Calculated properties

## Ga₃Al₂N₄P [Cm]
DFT-r2SCAN results
electron effective mass: 0.21 electron masses

## Mg₂CdZn₃S₆ [P3m1]
DFT-r2SCAN results
remark: doubtful
hole mass (harmonic mean over directions): 0.661 m_e

## SrAu₂Cd [R3̄m]
DFT (LDA) results
volume: 23 Å³ per atom

## Mg₂Al₂Te₄Se [P3̄m1], -1% uniaxial strain along [1-100]
HSE06+D3 results
lattice constant a: 4.102 Å
lattice constant c: 17.31 Å
density: 4.524 g/cm³
mean distance to the nearest neighbour: 2.641 Å
shortest distance from Se to its first shell of neighbours: 2.810 Å
longest distance from Se to its first shell of neighbours: 2.834 Å

## Ba3In2O6 [I4/mmm], +2% biaxial strain in the (110) plane, other dimensions held
M08-SO results
calculated band gap: 4.3 eV
measured: unstrained Ba3In2O6 (tetragonal, I4/mmm): band gap 2.8 eV (powder)

## MnAlSi [I4/mmm]
DFT-HSE06 results
calculated band gap: 0.0 eV

## In₂Al₂NP₃ [Amm2], -1.5% biaxial strain in the (001) plane
DFT-r2SCAN results
longest distance from Al to its first shell of neighbours: 1.940 Å
strain normal to the (001) plane: 1.733 %

## Mn3HgSe2Te2 [P3m1]
DFT-HSE06 results
remark: not the ground state
volume: 30 Å³ per atom

## Zr4C3N [Pm-3m]
rev-vdW-DF2 results
density of states within about 0.2 eV of the Fermi level: 0.207 states/eV per atom

## tetragonal LaVO4 [I41/amd]
DFT (LDA) results
volume: 14 Å³ per atom
measured: LaVO4 (P21/c): volume 13.90 Å³/atom (293 K, diffraction)

## SnS [P3m1], +1.5% biaxial strain in the (0001) plane, other dimensions held
B3LYP results
calculated band gap: 1.4 eV
measured: unstrained SnS (orthorhombic, Pnma): band gap 1.08 eV

## RbTlSe [R3m]
DFT (LDA) results
calculated band gap: 1.4 eV

## MgCdSc₈Zr₂ [I4/mmm]
PET-OMat-S (machine-learned potential) results
lowest optical phonon at the zone centre (negative if imaginary): 66.86 cm⁻¹

## KRb₂Nb₃O₉ [P3m1]
v2-sregTM results
remark: doubtful
hole mass (harmonic mean over directions): 1.741 m_e

## GeSnO3 [R-3c]
DFT-PBEsol results
electron effective mass: 1.02 electron masses

## Sn5Si2C [P3m1], at 2 GPa
PET-OMAD-S (machine-learned potential) results
remark: without LO-TO splitting
highest zone-center phonon: 694 cm⁻¹

## SrPbCu₂As₂ [P3̄m1]
DFT (LDA) results
density of states within about 0.2 eV of the Fermi level: 0.227 states/eV per atom

## Rb₂Li₂ThO₄ [C2/m], +2.25% biaxial strain in the (010) plane
r2SCAN+D3(BJ)-ATM results
volume: 17 Å³ per atom

## As₄Se₃ [R3̄m], +1.5% uniaxial strain along [1-100]
rev-vdW-DF2 results
calculated band gap: 0.0 eV

## InAu₂AsS₄ [P1], at 2 GPa
DFT-PBEsol results
remark: doubtful
mean electronic relative permittivity: 13.29
long-wavelength refractive index (mean over directions): 3.645

## Ti₂HfRh₃ [P4/mmm], on the lattice of Ti2NbRh3
HSEsol results
density of states within about 0.2 eV of the Fermi level: 0.641 states/eV per atom

## RbAlPH [P6₃mc], -3% biaxial strain in the (0001) plane
DFT-r2SCAN results
remark: without LO-TO splitting
highest zone-center phonon: 1716 cm⁻¹

## SiSn [P6₃mc], at 1 GPa
DFT-PBEsol results
change in volume: -1.552 %

## HfTaSi2O7 [C2]
DFT-PBEsol results
density of states within about 0.4 eV of the Fermi level: 0.257 states/eV per atom